- In3PAsSb (#156): PET-OMat-S (machine-learned potential) ΔH_f -0.2 eV/atom
- Be15Zr6Ni8 (#225): GGA-PBE ΔH_f -0.4 eV/atom
- BaAl2TiO6 (#155): MACE-MPA-0 (machine-learned potential) ΔH_f -2.8 eV/atom
- YGaO3 (#12): SevenNet-l3i5 (machine-learned potential) ΔH_f -2.6 eV/atom
- LaYIn2O6 (P3m1): GGA-PBEsol ΔH_f -2.5 eV/atom
- Cd2SbCl (#166): PET-OMAD-S (machine-learned potential) ΔH_f -0.3 eV/atom
- InAgSn2O6 (I-42m): GGA-PBE ΔH_f -1.2 eV/atom
- 4H-BaRuO3: SevenNet-l3i5 (machine-learned potential) ΔH_f -1.8 eV/atom
- GaBiO4 (P3121): r²SCAN (remark: doubtful: it includes the strain energy of another functional's geometry) ΔH_f -1.1 eV/atom
- In2GaAs3 (#8), ordered Cm structure: PBEsol+D3(BJ) ΔH_f -0.2 eV/atom
- CoPdZn3 (#123): GGA-PBE ΔH_f -0.2 eV/atom
- HgSnSTe (#38): DFT-LDA (remark: doubtful: it includes the strain energy of another functional's geometry) ΔH_f -0.2 eV/atom
- HfTiSSe3 (#156): PBE+D3(BJ) ΔH_f -1.3 eV/atom
- BiSbS2 (P3m1): PBE+D3 (remark: doubtful: it includes the strain energy of another functional's geometry) ΔH_f -0.3 eV/atom
- HfSn3S3Se5 (P3m1): rev-vdW-DF2 ΔH_f -0.7 eV/atom
- ScTaO4 (#115): SevenNet-0 (machine-learned potential) ΔH_f -3.1 eV/atom
- ordered ZrSi0.5Ge0.5 (#47): GGA-PBEsol (remark: doubtful: it includes the strain energy of another functional's geometry) ΔH_f -0.7 eV/atom
- TiOS (#156): vdW-DF ΔH_f -2.3 eV/atom
- CdZnSe2 (P3m1): DFT-LDA (remark: doubtful: it includes the strain energy of another functional's geometry) ΔH_f -0.6 eV/atom
- Cs4GaPCl12 (#166): GGA-PBEsol ΔH_f -1.4 eV/atom
- In4Te3 (#166): PBE+D3(BJ) ΔH_f -0.3 eV/atom; vs experiment: In4Te3 (Pnnm): formation enthalpy -235.5 kJ/mol (powder, 298.15 K, bomb calorimetry of the reaction with Te to InTe)
- CdPbSeTe (#156): r²SCAN (remark: doubtful: it includes the strain energy of another functional's geometry) ΔH_f -0.5 eV/atom
- KBiTi2O6 (#123): MACE-MPA-0 (machine-learned potential) ΔH_f -2.5 eV/atom
- MoSSe (#186): PET-OMat-S (machine-learned potential) (remark: doubtful: it includes the strain energy of another functional's geometry) ΔH_f -0.8 eV/atom
- WZr3SeTe7 (Pm): r²SCAN+rVV10 ΔH_f -0.7 eV/atom
- VTaNbC3 (#156): GGA-PBE ΔH_f -0.6 eV/atom
- HgS (P3121): r²SCAN (remark: doubtful: it includes the strain energy of another functional's geometry) ΔH_f 0.0 eV/atom; vs experiment: formation enthalpy -13.9 kcal/mol (cinnabar, red form)
- HfZr2SiO8 (Pmm2): SevenNet-l3i5 (machine-learned potential) ΔH_f -2.9 eV/atom
- Cs2ZrF4Cl2 (#123): GGA-PBE ΔH_f -2.6 eV/atom
- SnTiWTe6 (#8): r²SCAN (remark: doubtful: it includes the strain energy of another functional's geometry) ΔH_f -0.3 eV/atom
- Pb2TiNbO6 (P4/mmm): r²SCAN (remark: doubtful: it includes the strain energy of another functional's geometry) ΔH_f -2.4 eV/atom
- Bi3Te2O (P-3m1): r²SCAN+D3(BJ)-ATM ΔH_f -0.3 eV/atom